## orthorhombic ordered Ba0.5Sr0.5ZrO3 (space group Pmm2, #25), -3% uniaxial strain along [001]
DFT-PBEsol results
remark: doubtful
hole mass (harmonic mean over directions): 1.239 m_e

## orthorhombic MgCu2O3 (space group Cmc21, #36)
AM05 results
remark: doubtful
volume: 12 Å³ per atom
expt.: MgCu2O3 (Pmmn): volume = 9.94 Å³/atom (diffraction)

## orthorhombic ordered Ga0.5Al0.5P0.75As0.25 (space group Amm2, #38), +1.8% shear strain between [001] and [010]
GFN1-xTB (tight binding) results
energy relative to the unstrained cell: 0.901 meV/atom
shear stress: 0.779 GPa

## tetragonal LiVH4 (space group I41md, #109)
DFT-r2SCAN results
remark: not the ground state
largest spin moment on one atom: 1.827 μB

## TaMo3S8 (space group P-6m2), +3% uniaxial strain along [0001]
r²SCAN+D3(BJ) results
calculated band gap: 0.0 eV

## L12 Fe3Au
PET-OMat-S (machine-learned potential) results
bulk modulus: 128 GPa

## alpha-silicon nitride, -3% biaxial strain in the (0001) plane
TPSS results
calculated smallest direct gap: 5.410 eV
expt.: unstrained Si3N4 (P31c): optical gap = 5.6 eV (powder, diffuse reflectance edge)

## orthorhombic lanthanum dititanate (space group Cmc21, #36), +2.4% shear strain between [010] and [100]
r²SCAN+SOC results
calculated band gap: 3.3 eV
expt.: unstrained La2Ti2O7 (P21): optical gap = 4.0 eV